Computed values

## CsTlZnB2O5 (P1)
r2SCAN results
computed band gap: 3.7 eV

## C15 YbNi2
r2SCAN results
mean atomic volume: 15 Å³/atom
measured: volume 14.91 Å³/atom (diffraction)

## TaGa2(110) surface (I4/mmm, #139)
r2SCAN results
remark: perhaps lowered by a distortion
E_surf: 1.0 J/m2

## Sc3C2 (C2/m, #12)
r2SCAN results
mean atomic volume: 16 Å³/atom